Simulation summary

| compound | space group | system | method | remark | result | experimental value |
|---|---|---|---|---|---|---|
| K2TaBiO6 | Fm-3m | - | r2SCAN+D3(BJ)-ATM | - | enthalpy of formation -2.1 eV atom⁻¹ | - |
| AgHgAsTe3 | Cc, monoclinic | - | PBE | doubtful: it includes the strain energy of another functional's geometry | enthalpy of formation 0.0 eV atom⁻¹ | - |
| CoPtPdNi | Cmmm, orthorhombic | - | PBE | - | near-Fermi-level density of states (DOS, window half-width ≈ 0.2 eV) 1.254 states/eV per atom; degree of spin polarisation around EF -61.92 %; max. atomic spin moment ms 1.947 Bohr magnetons | - |
| ordered Al0.5Ga0.5N | P3m1, trigonal | ε_[1-100] = -0.5%, uniaxial | PBE | - | hole effective mass (harmonic mean over directions) 0.640 m₀; elastic strain energy 0.246 meV/atom; σ (uniaxial, tension positive) -1.484 GPa | - |
| TaW2N3 | P-6m2 | +1% uniaxial strain along [0001] | CHGNet 0.3.0 (machine-learned potential) | - | elastic strain energy 1.184 meV/atom; σ (uniaxial, tension positive) 3.432 GPa | - |
| Hf4PtCd | C2/m | - | PBE | - | computed energy gap 0.0 eV | - |
| ScVIr6B | F-43m, cubic | - | MACE-MPA-0 (machine-learned potential) | - | bulk elastic modulus 292 GPa | - |
| TiSiC2 | P3m1, trigonal | (0001)-plane biaxial strain: +2% | PBE | - | (0001) out-of-plane strain -2.407 % | - |
| Ba2AgSb | Fm-3m | - | PBE | doubtful: the gap is so narrow that the bands may be inverted | hole effective mass (harmonic mean over directions) 0.221 m₀ | - |
| ScGe2SbS5 | - | sheet, uniaxially strained by -1% along a shortest lattice vector | HSE06 | doubtful | VBM depth below vacuum 6.8 eV | - |
| VZrS2Se2 | P-3m1, trigonal | - | WC | - | near-Fermi-level density of states (DOS, window half-width ≈ 0.2 eV) 0.426 states/eV per atom; degree of spin polarisation around EF 63.54 %; max. atomic spin moment ms 1.298 Bohr magnetons | - |
| Na2InSn | P63/mmc | - | MACE-MPA-0 (machine-learned potential) | without LO-TO splitting | highest Γ-point phonon frequency 157 cm⁻¹ | - |
| WTiRh3Al7 | P312, trigonal | - | PBE | - | atomic volume 15 A^3/atom | - |
| TaW3S4Se4 | P3m1, trigonal | +1.2% [1-100]/[11-20] shear strain | PBE+D3(BJ) | - | average nearest-neighbour interatomic distance 2.471 angstrom; minimum distance from Ta to its nearest neighbors 2.450 angstrom; distance from tantalum to the furthest atom in its first coordination sphere 2.461 angstrom | - |
| FeCoNi | P2/m, monoclinic | - | WC | - | total magnetic moment per atom 1.6 μ_B/atom | Fe0.333Co0.333Ni0.333 (alloy, Fm-3m): saturation moment per atom 1.702 μB (5 K, SQUID magnetometry) |
| In5ScN6 | Cm, monoclinic | - | GFN1-xTB (tight binding) | - | bulk elastic modulus 76 GPa | - |
| ordered Sn0.5Ge0.25Si0.25O2 | P2/m, monoclinic | - | SevenNet-l3i5 (machine-learned potential) | - | atomic volume 11 A^3/atom | - |
| K3Br2I | P-6m2, hexagonal | - | PBEsol | without LO-TO splitting | highest Γ-point phonon frequency 154 cm⁻¹ | - |
| InGaAlP3 | P3m1, trigonal | P3m1 configuration 1 prior to optimization | HSE06@PBE | - | computed energy gap 1.7 eV | - |
| PtPd2NiSi4 | Pm | -0.8% biaxial strain in the (001) plane | PW91 | - | near-Fermi-level density of states (DOS, window half-width ≈ 0.2 eV) 0.288 states/eV per atom; elastic strain energy 1.433 meV/atom; mean in-plane stress (negative in compression) -1.794 GPa | - |
| RhCo3Pt | R3m, rhombohedral | +1.6% biaxial strain parallel to (0001), zero out-of-plane strain | LDA | - | computed energy gap 0.0 eV | - |
| ordered Ta0.5Nb0.5Al3 | C2/m, monoclinic | +3.6% biaxial strain parallel to (001), zero out-of-plane strain | PBEsol | - | computed energy gap 0.0 eV | - |
| CuAl2-type Zr2Ni | - | (001)-plane biaxial strain: +1.6% | BLYP | - | atomic volume 19 A^3/atom | unstrained Zr2Ni (I4/mcm): volume 18.32 Å³/atom (diffraction) |
| Y2AgCuCl8 | P-4 | - | PBE | - | atomic volume 29 A^3/atom | - |
| CsScMo2O8 | P-3m1, trigonal | ε_[1-100] = +0.5%, uniaxial | PBE | - | CBM effective mass 1.18 m₀ | - |
| Na2KIrF6 | Fm-3m | - | PBEsol | - | atomic volume 17 A^3/atom | - |
| InH2F | P4/mmm | -1.5% uniaxial strain along [001] | r2SCAN | - | length of lattice vector a 3.758 angstrom; c-axis length 4.226 angstrom; density 3.780 g cm⁻³; average nearest-neighbour interatomic distance 1.937 angstrom; minimum distance from H to its nearest neighbors 1.879 angstrom; distance from hydrogen to the furthest atom in its first coordination sphere 1.879 angstrom | - |
| Sc3GaAl2N6 | P3m1, trigonal | - | PBEsol | - | atomic volume 12 A^3/atom | - |
| Cu3PdN | Pm-3m, cubic | - | rSCAN | - | near-Fermi-level density of states (DOS, window half-width ≈ 0.2 eV) 0.094 states/eV per atom | - |
| MgMnAs2 | R3m, rhombohedral | - | LDA | - | atomic volume 22 A^3/atom | - |
| ScGaAlN3 | Imm2 | - | MACE-MPA-0 (machine-learned potential) | without LO-TO splitting | highest Γ-point phonon frequency 592 cm⁻¹ | - |
| YScN2 | R-3m | - | PBEsol | - | atomic volume 13 A^3/atom | - |